Simulation summary

TaNb2CN2 (C2, No. 5)
functional: PET-OMat-S (machine-learned potential)
Hill shear modulus: 196.9 GPa
Hill-averaged Young's modulus: 486.8 GPa

HfVAlC (P-3m1, No. 164), ordering with P-3m1 symmetry, 0% of pairs unlike
functional: PBE
density of states within about 0.4 eV of the Fermi energy: 0.489 states/eV per atom

CsLiCrO4 (lithium cesium chromate) (F-43m, No. 216)
functional: PBE
lowest zone-center optical phonon frequency (negative if imaginary): -37.44 1/cm

ZrTaC (R3m, No. 160)
functional: SevenNet-0 (machine-learned potential)
remark: without LO-TO splitting
highest-frequency Γ mode without LO–TO splitting: 564 1/cm

InAlO3 (R32, No. 155), under uniaxial strain of +2.25% in the [0001] direction, other dimensions fixed
functional: PBEsol
E_strain: 4.556 meV atom⁻¹
uniaxial normal stress (compression negative): 6.458 GPa

SnO2 (tin(IV) oxide) (R32, No. 155)
functional: rigid-ion Morse (force field)
cell volume per atom: 29.0 Å^3/atom
experiment: SnO2 (P42/mnm): volume = 11.92 Å³/atom (diffraction)

KBe2BO3F2 (R32, No. 155), P = 20 GPa
functional: r2SCAN
computed band-gap energy: 9.23 eV
experiment: KBe2BO3F2 (R32) at ambient pressure: optical gap = 8.43 eV (UV absorption edge)

CrNbO4 (chromium orthoniobate) (Cmcm, No. 63)
functional: PBEsol
remark: not the ground state
ΔE_f: -2.33 eV atom⁻¹

MnCoNi2 (Pmmm, No. 47)
functional: PBE
ΔE_f: -0.01 eV atom⁻¹

Cs2TiGe3O9 (P63/m, No. 176), +0.75% (0001) biaxial strain
functional: PBE
cell volume per atom: 16.5 Å^3/atom
experiment: unstrained Cs2TiGe3O9 (P63/m): volume = 15.46 Å³/atom (diffraction)

CoAg2Al (P3m1), at 15 GPa
functional: TPSS
total magnetic moment per atom: 0.26 μB/atom

ordered Ge0.75Si0.25 (R-3m, No. 166), +1% (0001) biaxial strain
functional: PBE
unit-cell edge length a: 4.057 Å
unit cell dimension c: 39.19 Å
mass per unit volume: 4.387 g/cc
average distance from each atom to its closest neighbor: 2.451 Å
shortest Si–neighbor distance in the first coordination shell: 2.365 Å
longest Si–X distance (X = first-shell neighbor): 2.467 Å

cubic SrVO3, FM
functional: r2SCAN
remark: doubtful
ΔE_f: -3.08 eV atom⁻¹

BAl2PAs2 (Imm2, No. 44)
functional: PBEsol
orientationally averaged effective hole mass (harmonic average): 0.250 m_0

CoAl (cobalt monoaluminide) (R-3m, No. 166), +0.5% (0001) biaxial strain
functional: MEAM (force field)
cell volume per atom: 13.3 Å^3/atom

TaW (Cmmm, No. 65), under uniaxial strain of -4.5% in the [010] direction, other dimensions fixed
functional: MACE-MPA-0 (machine-learned potential)
lowest zone-center optical phonon frequency (negative if imaginary): 132.8 1/cm

NiAl6 (R-3m, No. 166), -3.6% (0001) biaxial strain
functional: EAM (force field)
cell volume per atom: 14.6 Å^3/atom

MnTiO3 (R3c)
functional: PBEsol
remark: doubtful
effective mass of electrons: 2.39 m_0

GeZr2O6 (C2, No. 5)
functional: PBE
ΔE_f: -2.69 eV atom⁻¹

BaMnAsBi (I4/mmm)
functional: r2SCAN
remark: doubtful: it includes the strain energy of another functional's geometry
ΔE_f: -0.89 eV atom⁻¹

Ta2MoCo9 (R3m, No. 160)
functional: WC
density of states within about 0.4 eV of the Fermi energy: 0.987 states/eV per atom

CsKBr2 (R-3m), at 2 GPa
functional: PET-OMAD-S (machine-learned potential)
cell volume per atom: 36.1 Å^3/atom

Hg6Si2O7, sheet, -1.2% uniaxial strain along a shortest lattice vector
functional: PBE
E_strain: 0.313 meV atom⁻¹
uniaxial stress (tension positive): -0.128 N/m

Pb4BeS4Se (Cm, No. 8)
functional: PET-OMat-S (machine-learned potential)
Hill shear modulus: 13.91 GPa
Hill-averaged Young's modulus: 35.20 GPa
isotropic Poisson ratio (VRH): 0.265
aggregate compressional wave velocity V_P: 2.605 km s⁻¹
polycrystalline transverse sound velocity: 1.473 km s⁻¹
Debye characteristic temperature from elastic data: 162.5 K

MoSeTe, sheet
functional: PBE
ΔE_f: -0.27 eV atom⁻¹

MnCoPd3Ni3 (P4mm, No. 99)
functional: PET-OMat-S (machine-learned potential)
bulk modulus B_0: 153 GPa

AlBAsSb (R3m, No. 160), ε_biax = +1.5% in the (0001) plane, all other strains zero
functional: PET-OMat-S (machine-learned potential)
remark: doubtful: it relaxed to a cell whose proportions differ from the given one's by over 8%
E_strain: 2.746 meV atom⁻¹
mean biaxial stress (tension positive): 1.335 GPa

CdGe2SiTe5 (P3m1), -2.4% biaxial strain in the (0001) plane, other dimensions held
functional: rev-vdW-DF2
density of states within about 0.2 eV of the Fermi energy: 0.555 states/eV per atom
mean biaxial stress (tension positive): -2.830 GPa

ZrTaC2 (R-3m, No. 166)
functional: PBE
ΔE_f: -0.81 eV atom⁻¹

TaVN2 (Amm2, No. 38), +0.8% (001) biaxial strain
functional: PBE
density of states within about 0.2 eV of the Fermi energy: 0.103 states/eV per atom
E_strain: 2.768 meV atom⁻¹
mean biaxial stress (tension positive): 5.782 GPa

TiTaO4 (Cmmm, No. 65), uniaxial [010] strain of -1%
functional: PBE
unit-cell edge length a: 6.675 Å
lattice parameter b: 6.745 Å
unit cell dimension c: 3.035 Å
mass per unit volume: 7.116 g/cc
average distance from each atom to its closest neighbor: 2.016 Å
shortest Ti–neighbor distance in the first coordination shell: 2.017 Å

CsCl-type MgPd, under uniaxial strain of +3% in the [001] direction, other dimensions fixed
functional: r2SCAN
density of states within about 0.2 eV of the Fermi energy: 0.402 states/eV per atom
uniaxial normal stress (compression negative): 2.140 GPa